Simulation summary

Q: What does DFT (PBEsol) give for polar orthorhombic HfO2 with Sn substituting for 6.25% of the cations ((111) growth plane, -2% biaxial strain, disorder represented by a single quasi-random Hf30Sn2O64 supercell) (remark: not checked against measurements)?
A: The lattice constant a is 5.187 Å, the b lattice parameter is 4.979 Å and the unit-cell parameter c is 5.011 Å.

Q: What does DFT (PBEsol) give for hexagonal Ba-Au compound BaAu2 [P6/mmm]?
A: The a is 4.783 Å and the c-axis length is 4.110 Å.
Measurements on it find a = 4.804, c = 4.119 Å (diffraction).

Q: What does DFT (r2SCAN) give for AlN with 33.3% cation-site Sc doping in the layered-hexagonal (h-BN-type) phase, layers held planar (epitaxially strained to the (0001) plane of the wurtzite phase at +2% biaxial strain, single Al32Sc16N48 SQS) (remark: not checked against measurements)?
A: The lattice constant a is 3.329 Å and the unit-cell parameter c is 4.410 Å.

Task: estimate the r²SCAN+rVV10 result for rs-ZnO with 8.33 cation% Ca (0 GPa, Zn44Ca4O48 quasirandom supercell, single configuration) (remark: not checked against measurements).
Answer: lattice constant a 4.299 Å

Task: estimate the DFT-LDA result for Al0.75Sc0.25N with 8.33% cation-site Ga doping in the layered-hexagonal (h-BN-type) phase, layers held planar (epitaxially strained to the (0001) plane of the wurtzite phase at 0% biaxial strain, single Al32Sc12Ga4N48 SQS) (remark: not checked against measurements).
Answer: lattice constant a 3.204 Å and unit-cell parameter c 4.442 Å

Task: estimate the DFT (r2SCAN) result for cubic Laves phase Ni2La.
Answer: a 7.311 Å
Experiment gives it a = 7.312 Å (diffraction).

Q: What does r²SCAN+rVV10 give for Be-substituted polar orthorhombic ZrO2 with Be on 3.12% of cation sites and 1.56% of the O sites vacant to compensate it ((111) growth plane, +2% biaxial strain, disorder represented by a single quasi-random Zr31BeO63 supercell) (remark: not checked against measurements)?
A: The lattice constant a is 5.314 Å, the b lattice parameter is 5.120 Å and the unit-cell parameter c is 5.098 Å.

Q: What does DFT-LDA give for AlN with 16.7% cation-site Gd doping in the layered-hexagonal (h-BN-type) phase, layers held planar (epitaxially strained to the (0001) plane of the wurtzite phase at -3% biaxial strain, single Al40Gd8N48 SQS) (remark: not checked against measurements)?
A: The lattice constant a is 3.112 Å and the unit-cell parameter c is 5.661 Å.

Task: estimate the DFT (PBEsol) result for HfO2 in the polar orthorhombic Pca2_1 structure with Y replacing 12.5% and Ti replacing 6.25% of the cations, charge-balanced by vacancies on 3.12% of the O sites (0 GPa, Hf26Y4Ti2O62 quasirandom supercell, single configuration) (remark: not checked against measurements; the polar phase is strongly distorted).
Answer: lattice constant a 5.197 Å, b lattice parameter 5.066 Å and unit-cell parameter c 5.077 Å

Q: What does DFT (r2SCAN) give for rs-Al0.75Sc0.25N with 4.17 cation% Y (0 GPa, Al34Sc12Y2N48 quasirandom supercell, single configuration) (remark: not checked against measurements)?
A: The lattice constant a is 4.222 Å.

Q: What does DFT (PBEsol) give for γ-titanium aluminide [P4/mmm]?
A: The a is 2.7951 Å and the c-axis length is 4.0379 Å.
When TiAl (tetragonal P4/mmm) is measured, a = 2.826, c = 4.074 Å (phase in multiphase Dy-doped Ti-Al alloy, XRD Rietveld refinement).

Q: What does DFT (PBEsol) give for layered hexagonal Al0.75Sc0.25N (layers constrained to be planar) doped with 12.5% Zn on the cation sublattice and charge-compensated by 4.17% vacancies on the N sublattice (0 GPa, Al30Sc12Zn6N46 quasirandom supercell, single configuration) (remark: not checked against measurements)?
A: The lattice constant a is 3.425 Å and the unit-cell parameter c is 4.281 Å.

Task: estimate the DFT (PBEsol) result for Mg-substituted polar orthorhombic HfO2 with Mg on 9.38% of cation sites and 4.69% of the O sites vacant to compensate it (0 GPa, Hf29Mg3O61 quasirandom supercell, single configuration) (remark: not checked against measurements).
Answer: lattice constant a 5.185 Å, b lattice parameter 5.021 Å and unit-cell parameter c 5.050 Å

Task: estimate the DFT-LDA result for scandium-doped bulk AlN in the graphite-like hexagonal phase (sheets held planar, 50% total doping on a cation basis, alternating doped and undoped sheets) (unstrained Al24Sc24N48 supercell).
Answer: lattice constant a 3.488 Å and unit-cell parameter c 4.294 Å

Task: estimate the DFT (PBEsol) result for Co-substituted polar orthorhombic ZrO2 with Co on 3.12% of cation sites and 1.56% of the O sites vacant to compensate it (0 GPa, Zr31CoO63 quasirandom supercell, single configuration) (remark: not checked against measurements).
Answer: lattice constant a 5.249 Å, b lattice parameter 5.047 Å and unit-cell parameter c 5.079 Å

Q: What does DFT (PBEsol) give for Y-doped wurtzite AlN with Y on 16.7% of cation sites ((0001) growth plane, -1% biaxial strain, disorder represented by a single quasi-random Al40Y8N48 supercell) (remark: not checked against measurements)?
A: The lattice constant a is 3.198 Å and the unit-cell parameter c is 5.116 Å.